Li2MoO3(TeO3) (P2_1/c) by r²SCAN → volume 12.2 Å³/atom; vs measured: volume 12.17 Å³/atom (293 K, diffraction)
Heusler Co2FeGe by MACE-MPA-0 (a learned potential that was trained on PBE), at its own relaxed structure and not DFT's → volume 11.8 Å³/atom
Hf3Ge2 (P4/mbm) by PET-OMat (a learned potential that was trained on PBE), at its own relaxed structure and not DFT's → volume 19.0 Å³/atom
europous oxide (Fm-3m) by optB86b-vdW → volume 15.7 Å³/atom; vs measured: volume 17.01 Å³/atom (diffraction)
Ba2InSbSe5 (Cmc2_1) by MS2 → volume 30.2 Å³/atom; vs measured: volume 29.56 Å³/atom (153 K, diffraction)
CdI2-type iron diiodide by r²SCANh → volume 33.8 Å³/atom
Hf5Sn3 (P6_3/mcm) by MACE-MPA-0 (a learned potential that was trained on PBE), at its own relaxed structure and not DFT's → volume 22.2 Å³/atom; vs measured: volume 21.79 Å³/atom (diffraction)
tetragonal pentamolybdenum trisilicide by OFR2 → volume 14.1 Å³/atom; vs measured: volume 14.17 Å³/atom (diffraction)